formula, symmetry, case, experiment, theory, remark, V/N [Å³ per atom]
Nb5Te2, "I4/mmm, No. 139", +1% biaxial strain in the (001) plane, -, r²SCAN+D3(BJ), -, 21.1
Al4Bi2SeS, I-4m2, -, -, r²SCAN, -, 22.4
AgCuIn, I4/mmm, -, -, MS-PBEl, -, 17.8
Lu, P63/mmc, -0.75% uniaxial strain along [11-20], unstrained Lu (P63/mmc): volume 29.69 Å³/atom (diffraction), r²SCAN, -, 28.9
CoPt3Pd4, "C2/m, No. 12", -, -, EAM (force field), -, 14.3
ordered Ga0.2Al0.8As, "I-4m2, No. 119", -1% uniaxial strain along [110], -, PBEsol, -, 22.8
CdHg3Mg4S2Se6, "Cm, No. 8", -2% uniaxial strain along [010], -, PBEsol, -, 26.4
Ti2FePt9, "P4/mmm, No. 123", -, -, r²SCAN, not the ground state, 14.9